* GeSi10Sn5 [P2, #3], magnesium atom occupying a tin lattice site (site 2 of 4), site fraction 1/10: AM05 (remark: doubtful: it includes the strain energy of another functional's geometry) substitution energy E_sub 1.1 eV
* Pd2SeS3 [Pc]: DFT-PBE density of states N(E) averaged over approximately EF ± 0.4 eV 0.151 states/eV per atom
* beta-gallium(III) oxide, neutral gallium vacancy (4-fold site), supercell size: 30 atoms: DFT-PBEsol mean radial displacement of the defect's first coordination shell (positive outward) 0.055 Å, max. displacement of host atoms 0.143 Å
* Co [Fm-3m]: rev-vdW-DF2 magnetization M 1.6 μ_B/atom [measured: saturation moment per atom = 1.751 μB (β)]
* Fe2Ni9Pt [P4/mmm, #123]: DFT-PBE density of states N(E) averaged over approximately EF ± 0.4 eV 1.039 states/eV per atom, spin polarization ratio near the Fermi energy -57.65 %, max. atomic spin moment ms 3.083 μ_B
* Fe3NiB4 [Pmn21]: DFT-PBEsol density of states N(E) averaged over approximately EF ± 0.4 eV 0.654 states/eV per atom, spin polarization ratio near the Fermi energy -51.11 %, max. atomic spin moment ms 1.142 μ_B
* In2SSe [P3m1, #156], two-dimensional crystal, 1L nanosheet: PBE+D3(BJ) theoretical direct band gap 1.812 eV
* AlGa2B3N6 [Cm], (010) surface, 8.6 Å film: DFT-r2SCAN (remark: doubtful: the cells may differ in a second way, such as a distortion that only some of them made, so their differences needn't come from the stated change) ionization potential 5.5 eV
* AlGaO4Zn [Imma, #74]: r2SCAN+D4 heat of formation -2.5 eV atom⁻¹
* Al2GaInO6 [Cm, #8], neutral gallium on the aluminum site (4-fold site), supercell size: 30 atoms: DFT-PBE mean radial displacement of the defect's first coordination shell (positive outward) 0.070 Å, max. displacement of host atoms 0.094 Å
* chalcopyrite CuSe2Tl, (110) facet, 6.2 Å thin film: DFT-PBEsol surface formation energy 0.4 J m-2
* ThCoSi3 [I4mm]: DFT (LDA) density of states N(E) averaged over approximately EF ± 0.4 eV 0.377 states/eV per atom
* Cu2GaAlS4 [I-4], neutral Cu vacancy (site 2 of 2), under +2.25% of biaxial strain in the (001) plane, 32-atom cell, from the pure elements: SevenNet-0 (machine-learned potential) energy of formation 0.3 eV
* body-centered cubic molybdenum, (110) facet, 4.4 Å thin film: DFT (LDA) theoretical band gap Eg 0.0 eV [measured: bulk Mo (Im-3m): band gap = 0 eV (a metal, no gap)]
* CuO2Sn [P4mm, #99], two-dimensional crystal, 3 monolayers: rev-vdW-DF2 density of states N(E) averaged over approximately EF ± 0.2 eV 0.331 states/eV per atom
* bcc indium, (001) facet, 9.5 Å thin film: DFT-PBE mean nearest-neighbor separation 3.235 Å, slab thickness between the outermost nuclei 7.198 Å, minimum nearest-neighbour distance 3.218 Å
* TaPtAs2Br2 [Pm], sheet, 1 layer: DFT-PBE density of states N(E) averaged over approximately EF ± 0.2 eV 0.484 states/eV per atom
* Co2MoTa [Pmmm, #47], (110) facet, 6.5 Å thin film: DFT-PBE density of states N(E) averaged over approximately EF ± 0.2 eV 1.276 states/eV per atom
* β-silicon nitride, (0001) facet, 5.9 Å thin film: DFT (LDA) (remark: doubtful: it includes the strain energy of another functional's geometry) surface formation energy 3.0 J m-2 [measured: Si3N4 (phase not stated): mean surface energy = 1.8 J/m² (clean powder surface)]
* ilmenite-type MgGeO3 [R-3]: PBE0@PBE theoretical direct band gap 6.517 eV [measured: MgGeO3 (Pbca): optical gap = 5.68 eV (polycrystal, 295 K, diffuse reflectance)]
* AlAs3GaIn [Imm2, #44], (010) facet, 10.3 Å thin film: PBE0@PBE theoretical direct band gap 2.352 eV
* S3SeSn2 [P3m1, #156], iodine atom occupying a selenium lattice site, site fraction 1/4: PBE+D3(BJ) cell length a 3.729 Å, unit-cell parameter c 11.94 Å, average distance from the dopant site to its 3 nearest neighbors 3.025 Å, per-atom volume change ΔV/V0 2.828 %
* AuCo3 [Pm-3m, #221]: PET-OMat-S (machine-learned potential) heat of formation 0.2 eV atom⁻¹
* HfSe4Zr [P-3m1, #164], arsenic atom occupying a selenium lattice site (next to 3 Hf), site fraction 1/16: PBE+D3(BJ) cell length a 3.725 Å, unit-cell parameter c 11.97 Å, average distance from the dopant site to its 3 nearest neighbors 2.655 Å, per-atom volume change ΔV/V0 -1.531 %
* WMoS3Te [Pmn21], sheet, 1 layer: HSE06@PBE (remark: doubtful) ionization potential 6.1 eV
* AlTaO4 (aluminium tantalate) [Pbcn, #60]: SevenNet-0 (machine-learned potential) heat of formation -3.0 eV atom⁻¹
* trigonal tellurium: HSE03 theoretical direct band gap 0.512 eV [measured: band gap = 0.33 eV]
* Al6GaN8Sc [F-43m, #216]: DFT-HSE06 theoretical band gap Eg 4.6 eV
* Al2Zn [P-3m1, #164], (10-10) facet, 12.1 Å thin film: DFT-PBE surface formation energy 1.0 J m-2
* GeSe2 (germanium diselenide) [P-3m1, #164]: optB88-vdW density of states N(E) averaged over approximately EF ± 0.2 eV 0.321 states/eV per atom, average electron speed at the Fermi level 3.027 10⁵ m/s
* TiNbSi4 [Pmma], Ga substituting for Si (site 1 of 4), 12.5% Ga: DFT-PBEsol cell length a 3.608 Å, b-axis length 3.539 Å, unit-cell parameter c 13.56 Å, average distance from the dopant site to its 12 nearest neighbors 2.755 Å, per-atom volume change ΔV/V0 1.034 %
* AlGa2InSb4 [P3m1, #156], (11-20) facet, 4.4 Å thin film: HSE06+D3(BJ) electron affinity χ 3.6 eV